Calculated properties

Measurements on CdSb (Pbca) find a volume of 28.46 Å³/atom (diffraction). r²SCAN+rVV10 predicts that CdSb (Pbca) has an average volume per atom of 28.8 Å³/atom.